According to r2SCAN, Ac2H3O9Sb3 in Pnma, no. 62 has a volume of 14.6 Å^3/atom.
According to r2SCAN, BRh6Sc2 in Fm-3m, no. 225 has a volume of 14.0 Å^3/atom.
At the r²SCAN+rVV10 level, RbK2BiSe3 in P213 shows a volume of 33.9 Å^3/atom.
At the r²SCAN+rVV10 level, AsO3Pr in P21/c, no. 14 shows a volume of 14.5 Å^3/atom.
Experiment gives Nb4O15Sr5 (P-3c1) a volume of 13.30 Å³/atom (293 K, diffraction). At the HSE06 level, Nb4O15Sr5 in P-3c1, no. 165 shows a volume of 13.3 Å^3/atom.
According to r²SCAN+rVV10, Ba3C3IrN3 in P63/m, no. 176 has a volume of 21.2 Å^3/atom.
According to r²SCAN+rVV10, Al2Se6Zn3 in C2, no. 5 has a volume of 23.2 Å^3/atom.
At the r²SCAN+rVV10 level, LaOSbZn in P4/nmm, no. 129 shows a volume of 21.1 Å^3/atom.
According to r²SCAN+rVV10, GePtTe in P213, no. 198 has a volume of 20.6 Å^3/atom.
According to HSE06, AgGaMg2S4 in Pmn21, no. 31 has a volume of 22.3 Å^3/atom.
According to r2SCAN, AsCu4Ge3La2 in P4mm, no. 99 has a volume of 18.1 Å^3/atom.
At the r2SCAN level, NbPt in Pmma shows a volume of 16.3 Å^3/atom.
At the HSE06 level, Nd2O6PtZn in P21/c, no. 14 shows a volume of 12.3 Å^3/atom.
At the r2SCAN level, CuSF in P-1 shows a volume of 14.1 Å^3/atom.
At the r2SCAN level, As5BO20Pb6 in P-4, no. 81 shows a volume of 15.9 Å^3/atom.
According to r2SCAN, Y3MgRu2 in P4/mmm has a volume of 22.6 Å^3/atom.
At the r2SCAN level, Ge16O in C2, no. 5 (non-spin-polarized) shows a volume of 22.2 Å^3/atom.
According to r²SCAN+rVV10, BiMoO4 in Cmcm, no. 63 has a volume of 13.4 Å^3/atom.
Experiment gives NiSO4 (Cmcm) a volume of 10.68 Å³/atom (diffraction). At the r²SCAN+rVV10 level, NiSO4 in Cmcm shows a volume of 10.4 Å^3/atom.
In experiments on Na2S2O7 (P-1), the volume is 12.47 Å³/atom (diffraction). According to r2SCAN, Na2S2O7 (disodium disulfate) in P-1, no. 2 has a volume of 12.7 Å^3/atom.
As measured, Al4C4Si (P63mc) has a volume of 11.20 Å³/atom (298 K, diffraction). According to r2SCAN, Al4C4Si in Pnma, no. 62 has a volume of 11.2 Å^3/atom.
At the r²SCAN+rVV10 level, GeNbPd in Pnma, no. 62 shows a volume of 15.7 Å^3/atom.
According to r2SCAN, AuIn in Pnma, no. 62 has a volume of 21.3 Å^3/atom.
According to PBEsol, LiEr3Ir2 in P4/mmm has a volume of 20.9 Å^3/atom.